Calculated properties

According to DFT (PBEsol), CaAlBSnO6 (R3) has a cell volume per atom of 11.8 Å³/atom.
At the DFT (PBE) level, MnVO4 (Pmn21) shows a cell volume per atom of 10.6 Å³/atom.
According to DFT (PBEsol), tetragonal LaVO4 has a cell volume per atom of 14.9 Å³/atom. As measured, LaVO4 (P21/c) has a volume of 13.91 Å³/atom (diffraction).
According to Stillinger-Weber (force field), Zn2CdHg3Te6 (Cm) has a cell volume per atom of 31.9 Å³/atom.
At the DFT (PBE) level, MoTa2VO8 (Cm) shows a cell volume per atom of 13.2 Å³/atom.
According to DFT (PBEsol), In3GaPSbAs2 (Pm) has a cell volume per atom of 27.5 Å³/atom.
At the DFT (PBE) level, Pb3SnSeTe3 (P4/mmm) shows a cell volume per atom of 33.5 Å³/atom.
At the DFT (PBE) level, diamond cubic Si (Fd-3m) shows a cell volume per atom of 20.4 Å³/atom. When it is measured, the volume is 20.02 Å³/atom (diffraction).